Computed values

With DFT-PBE, we obtain for B4SbAs3 in P-43m, #215 an atomic volume of 15.0 Å3/atom.
Calculations on ScInO3 in R3c, #161 with DFT (LDA) yield an atomic volume of 11.9 Å3/atom.
With HSEsol, we obtain for a neutral Li vacancy in NaLiTaNbO6 in R3 (40-atom cell) a calculated maximum gap around the Fermi energy of 5.543 eV, a calculated HOMO-LUMO gap of 0.000 eV, a total spin moment per cell of 1 μB and a maximum site-projected spin moment of 0.112 μB.
With PW91, we obtain for La4Hf3TiO14 in R-3m an atomic volume of 14.1 Å3/atom.
Calculations on ordered Mg0.5Cd0.5O in P3m1, #156 with DFT-r2SCAN (remark: doubtful: it includes the strain energy of another functional's geometry) yield a formation energy referenced to the P63mc phases of CdO and MgO of 52.34 meV atom⁻¹.
Calculations on the (010) surface of CaZrS3 in Pnma (3.7 Å film) with r2SCAN+D3(BJ) yield a calculated min. direct gap of 2.583 eV.
Calculations on the (11-20) surface of CdZnSeTe in R3m, #160 (4.3 Å thick layer) with HSE06@PBE yield a calculated band-gap energy of 2.87 eV.
With DFT (LDA), we obtain for the point defect S_Mo^0 (site 2 of 3) in TaMo3S8 in Pmm2, #25 (24-atom simulation cell) a density of states N(E) averaged over approximately E_F ± 0.4 eV of 0.373 states/eV per atom.
Experiment gives MgSiO3 (akimotoite) a bulk modulus of 212 GPa (adiabatic). With MACE-MPA-0 (machine-learned potential), we obtain for MgSiO3 in C2/m an incompressibility of 170 GPa.
With DFT-PBE, we obtain for the (11-20) surface of sudburyite (PdSb) in P63/mmc, #194 (12.3 Å thick layer) a γ_surf of 0.67 J/m².
With DFT (LDA), we obtain for the point defect S_Se in a sheet of ordered AlTe0.5Se0.5 (on 1 of 12 sublattice sites) (remark: doubtful) an electron affinity (EA) of 3.97 eV.
Calculations on a slab model of the (010) surface of InPb (thickness ≈ 10 Å, indexed as {110} in the underlying cubic cell) with DFT (LDA) (remark: doubtful) yield a density of states N(E) averaged over approximately E_F ± 0.2 eV of 0.523 states/eV per atom.
Calculations on TaTi3N4 in P-3m1, #164 with DFT-PBE yield an a-axis lattice constant of 2.934 Å and a cell length c of 10.93 Å.
In the lab, bulk SiC (3C, F-43m) shows a smallest direct gap of 5.8 eV (X5v-X1c critical point transition, assigned with band calculation, reflectivity). With HSE06@PBE, we obtain for the (110) surface of 3C-SiC in F-43m (15.4 Å film, hydrogen-capped) a calculated min. direct gap of 2.635 eV.
With r2SCAN+rVV10, we obtain for the point defect Vac_N^0 (site 3 of 4) in alpha-Ge3N4 (Ge-rich environment, 28 atoms per supercell) (remark: doubtful: it includes the strain energy of another functional's geometry) a formation energy of 2.80 eV.
Calculations on the point defect O_i^0 in Zn3InAlO6 in R3m, #160 (33-atom simulation cell) with DFT-r2SCAN yield a calculated maximum gap around the Fermi energy of 1.606 eV and a calculated HOMO-LUMO gap of 1.606 eV.
Calculations on CsCl-type MgDy with DFT-PBE yield a net spin moment of 2.79 Bohr magnetons per atom.
Calculations on the (100) surface of Tl2NiSnTe4 in I-42m, #121 (12.5 Å thick layer) with DFT-PBEsol yield a density of states N(E) averaged over approximately E_F ± 0.2 eV of 0.791 states/eV per atom and a maximum site-projected spin moment of 0.705 μB.
Calculations on the (100) surface of RbO in Immm, #71 (6.2 Å thick layer) with DFT-r2SCAN yield an average nearest-neighbour interatomic distance of 2.152 Å, a vertical distance between the film's topmost and bottommost nuclei of 4.038 Å and a minimum atomic pair distance r_min of 1.514 Å.
With GFN1-xTB (tight binding), we obtain for the point defect Vac_Ge^0 (site 6 of 7) in ordered Si0.125Ge0.875 in Cm, #8 (32-atom simulation cell) a density of states N(E) averaged over approximately E_F ± 0.4 eV of 0.255 states/eV per atom.
Calculations on a neutral Zr vacancy in HfZrN2 in P4/mmm (under +1% of biaxial strain in the (001) plane, 32-atom cell) with DFT-PBEsol yield a mean radial displacement of the defect's first coordination shell (positive outward) of 0.048 Å and a displacement d_max of the most displaced host atom of 0.058 Å.
With GFN1-xTB (tight binding), we obtain for In2AsP in P3m1 an atomic volume of 27.3 Å3/atom.
Calculations on the (100) surface of ordered Sn0.5Si0.5O2 in I-4, #82 (5.3 Å thick layer) with HSE06@PBE yield an electron affinity (EA) of 4.77 eV.
With rev-vdW-DF2, we obtain for an isolated sheet of Sb3GaSe4Te2 in Cm, #8 (thickness 1 layer) (remark: doubtful) an E_vac − E_VBM of 5.06 eV.
With DFT-PBEsol, we obtain for the (001) surface of WMo2 in Fmmm (6.7 Å film) a density of states N(E) averaged over approximately E_F ± 0.2 eV of 0.956 states/eV per atom.
With MACE-MPA-0 (machine-learned potential), we obtain for the (10-10) surface of Ti2CO in R-3m, #166 (3.5 Å thick layer) a γ_surf of 2.30 J/m².
With DFT-PBEsol, we obtain for a neutral Si-on-Ge antisite in SiGe in Pmna (under -3% of biaxial strain in the (001) plane, 32-atom cell, Ge-rich) a formation energy of -0.10 eV.
As measured, SiO2 (P3121) has a volume of 12.58 Å³/atom (diffraction). Calculations on SiO2 in I-4, #82 with MACE-MPA-0 (machine-learned potential) (remark: doubtful) yield an atomic volume of 16.6 Å3/atom.
Calculations on the (110) surface of HfTi2N3 in I4/mmm, #139 (6.5 Å thick layer) with PET-MAD-S 1.6 (machine-learned potential) yield a γ_surf of 1.41 J/m².
With DFT-PBEsol, we obtain for a slab model of the (110) surface of MnTe (t ≈ 10 Å, outermost Mn atoms replaced with Cd) an average nearest-neighbour interatomic distance of 2.765 Å, an out-of-plane distance between the outermost atoms of 8.496 Å and a distance from a substituent to the closest unsubstituted atom of the slab of 2.800 Å.
Calculations on an isolated sheet of InSb3SeS2Te3 with HSE06@PBE (remark: doubtful) yield an E_vac − E_VBM of 5.68 eV.
Experiment gives CdS (P63mc) a band gap of 2.42 eV (hexagonal). With DFT-HSE06, we obtain for wurtzite CdS in P63mc, #186 a calculated band-gap energy of 2.22 eV.